Computed values

[PBEsol] FeCo2Pd2 [C2/m], (100) surface plane, 10.9 Å thin film: calculated band gap = 0.00 eV
[HSE06@PBE] Mo2Se3Te [Cm]: calculated band gap = 1.08 eV [measured: Mo2Se3Te (alloy, P63/mmc): optical gap 1.42 eV (1 layer, photoluminescence peak)]
[rev-vdW-DF2] 3R-WS2 [R3m]: calculated band gap = 1.00 eV [measured: optical gap 2.07 eV (3R)]
[WC] c-BP, (110) surface plane, 14.4 Å thin film: calculated band gap = 0.35 eV [measured: bulk BP (zinc blende, F-43m): band gap 2.0 eV]
[LAK] Zr2Ti3Nb [P-6m2]: calculated band gap = 0.00 eV
[HSE06+D3(BJ)] SnSSe [P21/m], two-dimensional (2D) nanosheet, 2-layer-thick film: calculated band gap = 1.48 eV [measured: SnSSe (alloy, P-3m1): band gap 1.59 eV (nanostructure, diffuse reflectance)]
[optB88-vdW] HfTiTa2Si8 [Cm]: calculated band gap = 0.00 eV
[LDA] 3R-MoSSe [R3m], sheet, 2 layers: calculated band gap = 0.84 eV [measured: MoSSe (Janus 1H monolayer, P3m1): optical gap 1.75 eV (monolayer, 77 K, photoluminescence)]
[PBE+D3(BJ)] HfSeTe [P2/m], two-dimensional (2D) nanosheet, 1L nanosheet: calculated band gap = 0.00 eV
[HSE06] orthorhombic ZnSiN2: calculated band gap = 4.67 eV
[HSE06] SnZnTeSe [R3m] (remark: doubtful: the step to a band edge, which was taken from another method's bands, may not hold here): calculated band gap = 0.49 eV
[PBE] Ga3InN4 [Cm], (010) surface, 5.0 Å film: calculated band gap = 0.80 eV [measured: Ga3InN4 (alloy, P63mc): band gap 2.55 eV (film, 105 nm, 295 K, optical transmission)]
[LDA] CdZnSe2 [P3m1], (11-20) surface, 6.2 Å film: calculated band gap = 1.93 eV [measured: bulk CdZnSe2 (alloy, F-43m): band gap 2.1 eV (experimental value quoted from Adachi's 2009 compilation)]
[PBE] SrPbHfTiO6 [I-4]: calculated band gap = 2.56 eV
[HSE06+D3(BJ)] InS [P-6m2], two-dimensional (2D) nanosheet, 2-layer-thick film: calculated band gap = 2.27 eV [measured: bulk InS (orthorhombic, Pnnm): band gap 1.9 eV]
[PBEsol] NaTaO3 [R-3]: calculated band gap = 4.63 eV [measured: NaTaO3 (phase not stated): band gap 4.0 eV (powder, NiO-loaded photocatalyst)]
[PBE] InAl2P2As [Imm2], (100) surface plane, 8.0 Å thin film: calculated band gap = 1.35 eV
[WC] rock-salt PbTe [Fm-3m]: calculated band gap = 0.73 eV [measured: band gap 0.32 eV (rock salt, 300 K)]
[PBE] YCu2Ge2 [I4/mmm]: calculated band gap = 0.00 eV
[HSE06@PBE] WSTe [P-3m1], sheet, 5 layers: calculated band gap = 0.71 eV
[PBE] GeMg2Se3 [P-3m1], (11-20) surface plane, 5.9 Å thin film: calculated band gap = 0.00 eV
[optB88-vdW] In5AlP6 [Pm]: calculated band gap = 0.83 eV
[r2SCANh] Zn2SnGeO6 [Ima2]: calculated band gap = 3.12 eV
[HSE06@PBE] ZrSiC2 [P63mc]: calculated band gap = 1.60 eV